Calculated properties

CuIn2 (Amm2) (at 1.5 GPa) was studied in DFT (PBEsol) (remark: doubtful), where its N(E) within ~0.2 eV of E_F equals 0.355 states/eV per atom. Within r2SCAN meta-GGA, AgCu4Al5 (C2/m) (+3.6% strain along the [010] axis, no transverse cell relaxation) is found to have a N(E) within ~0.2 eV of E_F of 0.203 states/eV per atom, a strain energy per atom of 11.90 meV atom⁻¹ and an applied uniaxial stress (σ > 0 for tension) of 7.233 GPa. Within DFT (PBEsol), ZrCrN2 (P-3m1) (at the lattice parameters of ZrMoN2) is found to have a N(E) within ~0.2 eV of E_F of 0.572 states/eV per atom, an average Fermi velocity of 2.534 10⁵ m/s, an electron spin polarization in an energy window around E_F of 4.79 % and a largest on-site spin moment of 1.935 μ_B. Cr3Se4 (C2/m) (at the lattice parameters of Ni3Se4) was studied in DFT (PBEsol), where its N(E) within ~0.2 eV of E_F equals 0.649 states/eV per atom, its electron spin polarization in an energy window around E_F equals -13.17 % and its largest on-site spin moment equals 2.396 μ_B. PtNiGe3 (P3m1) was studied in SCAN, where its N(E) within ~0.2 eV of E_F equals 0.461 states/eV per atom. Within DFT (PBEsol), monoclinic CoGe is found to have a N(E) within ~0.2 eV of E_F of 0.537 states/eV per atom. Within DFT (PBEsol), NbN (Fm-3m) (on the lattice of ZrN) is found to have a N(E) within ~0.2 eV of E_F of 0.534 states/eV per atom, a Hill-averaged shear modulus G_H of 98.18 GPa, a VRH Young's modulus of 251.4 GPa, a stiffness matrix element C11 of 395.2 GPa, a stiffness matrix element C12 of 88.59 GPa and a stiffness matrix element C44 of 72.28 GPa. When unstrained NbN (Fm-3m) is measured, the shear modulus is 165 GPa (Voigt average of elastic constants measured by neutron scattering), the Young's modulus is 400 GPa (sound velocity), the C11 is 608 GPa (295 K, neutron scattering), the C12 is 134 GPa (295 K, neutron scattering) and the C44 is 117 GPa (295 K, neutron scattering). Co2NiGe2Si (P3m1) was studied in r2SCAN meta-GGA, where its N(E) within ~0.2 eV of E_F equals 0.508 states/eV per atom. AuAgSn2 (P-3m1) (on the lattice of AuInSn2) was studied in DFT (PBEsol), where its N(E) within ~0.2 eV of E_F equals 0.447 states/eV per atom and its average Fermi velocity equals 8.736 10⁵ m/s. VO2 (Fm-3m) was studied in TPSS, where its N(E) within ~0.2 eV of E_F equals 0.599 states/eV per atom, its average Fermi velocity equals 1.546 10⁵ m/s, its electron spin polarization in an energy window around E_F equals 100 % and its largest on-site spin moment equals 1.095 μ_B. Within r2SCAN meta-GGA, beta-tin Ge (I4_1/amd) is found to have a N(E) within ~0.2 eV of E_F of 0.365 states/eV per atom and an average Fermi velocity of 14.09 10⁵ m/s. ordered Sn0.5Ge0.5 (P6_3/mmc) was studied in DFT (PBEsol) (remark: doubtful: it relaxed to a cell whose proportions differ from the given one's by over 8%), where its N(E) within ~0.2 eV of E_F equals 0.526 states/eV per atom, its average Fermi velocity equals 10.54 10⁵ m/s, its Hill-averaged shear modulus G_H equals 19.68 GPa, its VRH Young's modulus equals 53.45 GPa, its structural energy difference relative to the P3m1 form equals 69.39 meV atom⁻¹ and its Voigt-Reuss-Hill Poisson ratio ν_VRH equals 0.358. InBi (C2/m) (on the lattice of InSb) was studied in DFT-LDA, where its N(E) within ~0.2 eV of E_F equals 0.482 states/eV per atom and its average Fermi velocity equals 12.19 10⁵ m/s. YAgSi (P-62m) was studied in DFT (PBEsol) (remark: doubtful), where its N(E) within ~0.2 eV of E_F equals 0.164 states/eV per atom. Within DFT (PBEsol), Mo2FeB2 (P4/mbm) (uniaxial strain ε = +1% along [100]) is found to have a N(E) within ~0.2 eV of E_F of 0.539 states/eV per atom, an electron spin polarization in an energy window around E_F of -32.21 %, a largest on-site spin moment of 1.607 μ_B, a strain energy per atom of 1.056 meV atom⁻¹ and an applied uniaxial stress (σ > 0 for tension) of 3.315 GPa. Within DFT (PBEsol), VN (P6_3/mmc) is found to have a N(E) within ~0.2 eV of E_F of 0.472 states/eV per atom, a Hill-averaged shear modulus G_H of 241.0 GPa, a VRH Young's modulus of 588.4 GPa, a stiffness matrix element C11 of 557.8 GPa, a stiffness matrix element C12 of 220.6 GPa and a stiffness matrix element C13 of 198.2 GPa. Experimentally, VN (NaCl type, Fm-3m) has a shear modulus of 142 GPa. Experimentally, VN (cubic, Fm-3m) has a Young's modulus of 380 GPa (298 K).